First-principles data

TaLaO<sub>4</sub> in Pbca, (001) in-plane biaxial strain of -2.4% by DFT (PBEsol) -> V/N 13 Å³ per atom; vs measured: unstrained TaLaO4 (Pbca): volume 13.66 Å³/atom (diffraction)
RuCr<sub>8</sub> in I4/mmm, (001) in-plane biaxial strain of +1.5% by MACE-MPA-0 (machine-learned potential) -> V/N 12 Å³ per atom
MnPd6Au2 in C2/m by r2SCAN meta-GGA -> V/N 16 Å³ per atom
Cu<sub>2</sub>LaCaSi<sub>4</sub> in Amm2 by N12 -> V/N 17 Å³ per atom
Al<sub>7</sub>N<sub>5</sub>P<sub>2</sub> in R3m by PET-OMat-S (machine-learned potential) -> V/N 13 Å³ per atom
NiCoFe<sub>2</sub>Pd in P4mm by DFT (PBEsol) -> V/N 12 Å³ per atom
Ti<sub>2</sub>Al<sub>2</sub>O<sub>7</sub> in C2/c, under 12 GPa pressure by PET-MAD-S 1.6 (machine-learned potential) -> V/N 10 Å³ per atom
NbZrGe<sub>2</sub> in P-6m2, under 5 GPa pressure by OFR2 -> V/N 18 Å³ per atom
AlMn<sub>2</sub>Si in I4/mmm, AFM stacking of FM (100) layers by DFT (PBEsol) -> V/N 12 Å³ per atom
Fe3Pd4 in R3 by DFT (PBEsol) -> V/N 13 Å³ per atom
CoMg<sub>5</sub>S<sub>6</sub> in C2/m by r2SCAN meta-GGA -> V/N 17 Å³ per atom
MoTaN in P4/nmm by BEEF-vdW -> V/N 13 Å³ per atom; vs measured: volume 12.34 Å³/atom (diffraction)
Fe<sub>4</sub>BaO<sub>7</sub> in P6<sub>3</sub>/m, ε_[1-100] = +2.25%, uniaxial by rigid-ion Morse (force field) (remark: not the ground state) -> V/N 13 Å³ per atom; vs measured: unstrained Fe4BaO7 (P63/m): volume 13.27 Å³/atom (diffraction)
Ba<sub>2</sub>Si<sub>3</sub>O<sub>8</sub> in P2<sub>1</sub>, (001) in-plane biaxial strain of +1.5% by r2SCAN meta-GGA -> V/N 16 Å³ per atom; vs measured: unstrained Ba2Si3O8 (P21): volume 15.67 Å³/atom (diffraction)
Bi2Se2Te in R3m, +1% biaxial strain in the (0001) plane by rev-vdW-DF2 -> V/N 31 Å³ per atom; vs measured: unstrained Bi2Se2Te (R-3m): volume 29.43 Å³/atom (diffraction)
UAuAs2 in P4/nmm by r2SCAN meta-GGA -> V/N 20 Å³ per atom